Task: estimate the DFT (LDA) result for intermetallic AgLi (space group #141) (remark: without LO-TO splitting).
Answer: maximum zone-center phonon frequency (no LO-TO splitting) 385 cm⁻¹

Q: What does DFT (r2SCAN) give for Hf2ZrTaN4 (space group I-4m2) (remark: without LO-TO splitting)?
A: The maximum zone-center phonon frequency (no LO-TO splitting) is 556 cm⁻¹.

Q: What does DFT (r2SCAN) give for L12 ScPt3 (space group #221) (uniaxial strain ∥ [001]: +4.5%) (remark: without LO-TO splitting)?
A: The maximum zone-center phonon frequency (no LO-TO splitting) is 223 cm⁻¹.

Task: estimate the DFT (PBEsol) result for hexagonal diamond Si (space group P63/mmc) (remark: without LO-TO splitting).
Answer: maximum zone-center phonon frequency (no LO-TO splitting) 503 cm⁻¹
Experimentally, Si (P63/mmc) has a highest zone-centre phonon of 516 cm⁻¹ (4-layer polytype, powder, Raman at room temperature).

Q: What does PET-OMAD-S (machine-learned potential) give for zinc-blende GaSb (space group F-43m) (at 3 GPa) (remark: without LO-TO splitting)?
A: The maximum zone-center phonon frequency (no LO-TO splitting) is 230 cm⁻¹.
In experiments on GaSb (zinc blende, F-43m) at ambient pressure, the highest zone-centre phonon is 225.6 cm⁻¹ (Raman scattering).

Q: What does DFT (PBEsol) give for the zinc copper germanide ZnCu2Ge (space group #225) (remark: without LO-TO splitting)?
A: The maximum zone-center phonon frequency (no LO-TO splitting) is 164 cm⁻¹.

Q: What does DFT (PBEsol) give for intermetallic AuAg2Pd (space group #187) (remark: without LO-TO splitting)?
A: The maximum zone-center phonon frequency (no LO-TO splitting) is 197 cm⁻¹.

Task: estimate the DFT (r2SCAN) result for hcp Cd (space group #194) (at 3 GPa) (remark: without LO-TO splitting).
Answer: maximum zone-center phonon frequency (no LO-TO splitting) 123 cm⁻¹

Q: What does DFT (LDA) give for InAl2P2As (space group #119) (remark: without LO-TO splitting)?
A: The maximum zone-center phonon frequency (no LO-TO splitting) is 424 cm⁻¹.

Q: What does PBEsol+D3(BJ) give for half-Heusler LiAlSi (ε_biax = +2% in the (110) plane, all other strains zero) (remark: without LO-TO splitting)?
A: The maximum zone-center phonon frequency (no LO-TO splitting) is 377 cm⁻¹.

Task: estimate the PET-OMAD-S (machine-learned potential) result for LiPt2 (space group Fd-3m) (remark: without LO-TO splitting).
Answer: maximum zone-center phonon frequency (no LO-TO splitting) 283 cm⁻¹

Q: What does DFT (PBEsol) give for B1 NaH (at 3 GPa) (remark: without LO-TO splitting)?
A: The maximum zone-center phonon frequency (no LO-TO splitting) is 631 cm⁻¹.
Measurements on NaH (Fm-3m) at ambient pressure find a highest zone-centre phonon of 500.3 cm⁻¹ (powder, zone-centre TO phonon).

Q: What does DFT (PBEsol) give for zinc-blende BeSe (space group #216) (uniaxial strain ∥ [111]: -0.75%) (remark: without LO-TO splitting)?
A: The maximum zone-center phonon frequency (no LO-TO splitting) is 516 cm⁻¹.
In the lab, BeSe (F-43m) shows a highest zone-centre phonon of 501 cm⁻¹ (film, Raman scattering).

Q: What does DFT (LDA) give for WTaAl2 (space group P4/mmm) (on the lattice of TiTaAl2) (remark: without LO-TO splitting)?
A: The maximum zone-center phonon frequency (no LO-TO splitting) is 328 cm⁻¹.

Q: What does MEAM (force field) give for wurtzite AlN (space group P63mc) (at 2 GPa) (remark: without LO-TO splitting)?
A: The maximum zone-center phonon frequency (no LO-TO splitting) is 817 cm⁻¹.
Experiment gives AlN (F-43m) a highest zone-centre phonon of 646 cm⁻¹ (film, infrared spectroscopic ellipsometry).

Q: What does DFT (PBEsol) give for half-Heusler HfPdSn (space group F-43m) (remark: without LO-TO splitting)?
A: The maximum zone-center phonon frequency (no LO-TO splitting) is 193 cm⁻¹.

Q: What does vdW-DF-cx give for intermetallic AgNi2Sn (space group #225) (remark: without LO-TO splitting)?
A: The maximum zone-center phonon frequency (no LO-TO splitting) is 207 cm⁻¹.

Q: What does DFT (PBEsol) give for Li2PdGa (space group F-43m) (remark: without LO-TO splitting)?
A: The maximum zone-center phonon frequency (no LO-TO splitting) is 425 cm⁻¹.

Q: What does PET-OMAD-S (machine-learned potential) give for intermetallic IrCuAl2 (space group #123) (at the lattice parameters of NiCuAl2) (remark: without LO-TO splitting)?
A: The maximum zone-center phonon frequency (no LO-TO splitting) is 442 cm⁻¹.

Task: estimate the DFT (PBEsol) result for L12 Ni3Sn (space group #221) (remark: without LO-TO splitting).
Answer: maximum zone-center phonon frequency (no LO-TO splitting) 262 cm⁻¹

Q: What does DFT (PBE) give for intermetallic ZrLi (space group #221) (at the lattice parameters of ZrRu) (remark: without LO-TO splitting)?
A: The maximum zone-center phonon frequency (no LO-TO splitting) is 451 cm⁻¹.

Q: What does PET-OMAD-S (machine-learned potential) give for NaFeAs (space group P4/nmm) (remark: without LO-TO splitting)?
A: The maximum zone-center phonon frequency (no LO-TO splitting) is 304 cm⁻¹.
In the lab, it shows a highest zone-centre phonon of 281 cm⁻¹ (single crystal, polarised Raman scattering).

Q: What does DFT (PBEsol) give for BAl2P2As (space group P3m1) (remark: without LO-TO splitting)?
A: The maximum zone-center phonon frequency (no LO-TO splitting) is 694 cm⁻¹.

Task: estimate the DFT (PBEsol) result for CrB-type NbB (remark: without LO-TO splitting).
Answer: maximum zone-center phonon frequency (no LO-TO splitting) 618 cm⁻¹